When Ti5Si3 (P63/mcm) is measured, the volume is 15.57 Å³/atom (diffraction). At the PBE0 level, hexagonal Ti₅Si₃ shows a volume per atom of 15.1 A^3/atom.